With PET-OMat-S (machine-learned potential), we obtain for ZnAl2Se4 (I-4) a lowest optical phonon at the zone centre (negative if imaginary) of 79.60 cm⁻¹. Calculations on HfNbN2 (#187) with DFT (LDA) (remark: doubtful: it includes the strain energy of another functional's geometry) yield a formation energy of -2.04 eV per atom. With DFT-r2SCAN, we obtain for ScYO3 (#8) a volume of 13.6 Å³ per atom. Measurements on RuTi (Pm-3m) find a volume of 14.42 Å³/atom (diffraction). Calculations on B2 RuTi (#221) with RPBE yield a volume of 15.0 Å³ per atom. With PET-OMAD-S (machine-learned potential), we obtain for SnHfGe2 (R3m) a formation energy of -0.10 eV per atom. Calculations on AgBiPCl (Pmn21) (+1.5% uniaxial strain along [100], other dimensions held) with rev-vdW-DF2 yield a calculated smallest direct gap of 0.690 eV. With DFT-PBE, we obtain for Pb2HfRuO6 (#225) (+2.25% [110] uniaxial strain) a volume of 13.5 Å³ per atom. With DFT-PBEsol, we obtain for CaPd2Ge2 (#139) (under biaxial strain of -1.5% in the (001) plane) (remark: doubtful) an energy relative to the unstrained cell of 2.429 meV/atom. With DFT-PBE, we obtain for MgCu3 (#65) a volume of 13.6 Å³ per atom. Calculations on BaPbZr2O6 (#123) (under biaxial strain of -1% in the (001) plane) with revPBE yield a calculated band gap of 3.26 eV. Experimentally, Rb2Se5 (P212121) has a = 6.91, b = 7.135, c = 18.299 Å (diffraction, on the paper's own axes). With DFT-PBE, we obtain for Rb2Se5 (#19) a density of 3.748 g/cm³, a mean distance to the nearest neighbour of 2.705 Å, a lattice constant a of 6.870 Å, a lattice constant b of 7.123 Å, a lattice constant c of 20.49 Å and a mean distance from the Rb site to its first shell of neighbours of 3.740 Å. Calculations on a free-standing 2D crystal of Sn2SbPCl2 (using the Sn2AsPCl2 cell parameters) with DFT-r2SCAN (remark: doubtful) yield a mean electron effective mass of 0.32 electron masses. With DFT-PBEsol, we obtain for LuAP (#194) a volume of 11.3 Å³ per atom. With DFT-PBE, we obtain for IrPtGeSi (#6) (under biaxial strain of +1.5% in the (001) plane) a density of states within about 0.2 eV of the Fermi level of 0.170 states/eV per atom, an energy relative to the unstrained cell of 6.207 meV/atom and a mean in-plane stress, positive in tension of 4.205 GPa. Calculations on NaSbOSe (#160) with SevenNet-0 (machine-learned potential) yield a formation energy of -0.83 eV per atom. Experiment gives AlP (F-43m) a Knoop hardness of 500 kgf/mm² (zincblende) and a Debye temperature of 687 K (300 K). Calculations on zincblende aluminium phosphide with DFT-PBE yield a Poisson's ratio (Hill average) of 0.259, a Vickers hardness (empirical estimate) of 7.133 GPa, a longitudinal speed of sound in a polycrystal of 7.940 km/s, a transverse speed of sound in a polycrystal of 4.527 km/s and an elastic Debye temperature of 544.0 K. With GW (G0W0@PBE), we obtain for sodium hydrogen sulfide (#11) a calculated band gap of 5.32 eV. With DFT-PBE, we obtain for YAlN2 (#12) a shear modulus (Hill average) of 58.84 GPa, a Young's modulus (Hill average) of 151.8 GPa, a Poisson's ratio (Hill average) of 0.290, a longitudinal speed of sound in a polycrystal of 6.874 km/s and a transverse speed of sound in a polycrystal of 3.736 km/s. With r2SCAN+rVV10, we obtain for Fe2CoNiB2 (Pma2) (remark: doubtful: it includes the strain energy of another functional's geometry) a formation energy of -0.20 eV per atom. With DFT (LDA), we obtain for a free-standing 2D crystal of molybdenum ditelluride a density of states within about 0.2 eV of the Fermi level of 0.199 states/eV per atom. With DFT (LDA), we obtain for a free-standing 2D crystal of ordered GaSe0.25S0.75 (uniaxially strained in-plane by -1.6%, normal to a shortest lattice vector) a mean electron effective mass of 0.29 electron masses. With DFT-PBE, we obtain for In2GaAlAs4 (#156) a formation energy of -0.29 eV per atom. Calculations on TaVC2 (P4/mmm) with AM05 yield a density of states within about 0.2 eV of the Fermi level of 0.489 states/eV per atom and a mean Fermi velocity of 5.338 10⁵ m/s. Calculations on Zr2TiMoSe8 (P2/m) with PBE+D3(BJ) yield a volume of 21.8 Å³ per atom. With PET-OMat-S (machine-learned potential), we obtain for 4H-silicon carbide (under biaxial strain of +1.2% in the (0001) plane) an energy relative to the unstrained cell of 5.272 meV/atom and a mean in-plane stress, positive in tension of 6.547 GPa. Calculations on BiIn3O6 (#146) with DFT-PBE yield a formation energy of -1.45 eV per atom. Calculations on WPtS4 (P-6m2) with rev-vdW-DF2 yield a volume of 18.7 Å³ per atom. Experimentally, unstrained CaS (Fm-3m) has a volume of 23.03 Å³/atom (diffraction). With revPBE, we obtain for rocksalt calcium sulphide (+1% [001] uniaxial strain) a volume of 24.1 Å³ per atom. Calculations on WMoS2Se2 (#187) (under biaxial strain of +0.5% in the (0001) plane) with PET-OMAD-S+D3(BJ) (machine-learned potential) yield an energy relative to the unstrained cell of 0.791 meV/atom and a mean in-plane stress, positive in tension of 1.396 GPa. In the lab, unstrained CdTe (sphalerite, F-43m) shows a band gap of 1.5 eV (at Γ). Calculations on zinc-blende CdTe (F-43m) (-2.4% biaxial strain in the (001) plane) with PBE+D3(BJ) yield a calculated band gap of 0.63 eV. With DFT-PBE, we obtain for SnSiGe8C2 (#8) a density of states within about 0.4 eV of the Fermi level of 0.097 states/eV per atom. Calculations on a free-standing 2D crystal of TiSeTe with DFT-r2SCAN (remark: doubtful) yield an electron affinity of 5.20 eV.